Calculated properties

- V-Ru compound V<sub>2</sub>Ru in I4/mmm: PET-OMAD-S (machine-learned potential) (remark: without LO-TO splitting) ω<sub>max</sub>(Γ) 362 1/cm
- strontium copper oxide SrCuO<sub>2</sub> in Cmcm, ε<sub>biax</sub> = -3% in the (010) plane, all other strains zero: PBEsol (remark: doubtful: a missing or small moment may come from starting with too little spin, or none) calculated band-gap energy 0.00 eV [lab value: unstrained SrCuO2 (Cmcm): band gap = 1.42 eV (single crystal, 300 K, polarized absorption)]
- ordered Cd<sub>0.4</sub>Mg<sub>0.6</sub>S<sub>0.6</sub>Se<sub>0.4</sub> in Imm2: PBEsol (remark: without LO-TO splitting) ω<sub>max</sub>(Γ) 365 1/cm
- CsN3 in R-3m: GW (G0W0@HSE06) calculated band-gap energy 6.67 eV
- Hf2GeTiO8 in Cmm2, on the lattice of Hf2ZrTiO8: DD-RSH-CAM calculated band-gap energy 4.76 eV
- Sr<sub>2</sub>SnO<sub>2</sub>S<sub>2</sub> in C2/m: r²SCAN average electronic part of the relative permittivity 4.688, orientationally averaged refractive index in the long-wavelength limit 2.165
- Ca-Zr-Ti-Pt compound CaZrTiPt<sub>2</sub> in I-4m2: PET-OMAD-S (machine-learned potential) K<sub>0</sub> 114 GPa
- La-Pt compound La<sub>2</sub>Pt in I4/mcm, in the La<sub>2</sub>Ni lattice: r²SCAN ρ<sub>0λ</sub> along c 12.26 10⁻¹⁶ Ω m²
- TiHf3B4 in Pmm2: HSE06 K<sub>0</sub> 208 GPa
- TaTiRu6 in P4/mmm: HSE06 calculated band-gap energy 0.00 eV
- La-Ir-Pt compound LaIrPt in Imma: PBEsol electronic density of states near the Fermi level (within about 0.2 eV) 0.660 states/eV per atom, Hill shear modulus 73.32 GPa, aggregate Young's modulus Y (VRH) 193.8 GPa, free-carrier plasma energy averaged over all directions 3.766 eV, product of resistivity and electron mean free path, averaged over directions 14.38 10⁻¹⁶ Ω m², VRH Poisson's ratio 0.321
- CuPN<sub>2</sub> in I-42d: PBEsol (remark: without LO-TO splitting) ω<sub>max</sub>(Γ) 980 1/cm